First-principles data

crystal, space group, case, method, remark, ω_max(Γ) [1/cm], expt.
yttrium oxide (Y2O3), Pbcn, under an applied pressure of 15 GPa, DFT-PBEsol, without LO-TO splitting, 627, "Y2O3 (Ia-3) at ambient pressure: highest zone-centre phonon = 592 cm⁻¹ (powder, Raman)"
L12 Ni3Ge, -, -, CHGNet 0.3.0 (machine-learned potential), without LO-TO splitting, 199, -
intermetallic EuMgZnAl, F-43m, under an applied pressure of 1.5 GPa, DFT-r2SCAN, without LO-TO splitting, 246, -
Au3TaS4, P-43m, -, DFT-PBEsol, without LO-TO splitting, 379, -
potassium magnesium cadmium arsenide (K2MgCdAs2), P-4m2, -, DFT-r2SCAN, without LO-TO splitting, 261, -
potassium lithium beryllium antimonide (KLiBe2Sb2), P-3m1, -, PET-MAD-S 1.6 (machine-learned potential), without LO-TO splitting, 451, -
AlGa2NAs2, Imm2, -, SevenNet-l3i5 (machine-learned potential), without LO-TO splitting, 474, -
potassium calcium tin sulfide (K2CaSnS4), P2/m, -, PET-OMat-S (machine-learned potential), without LO-TO splitting, 271, -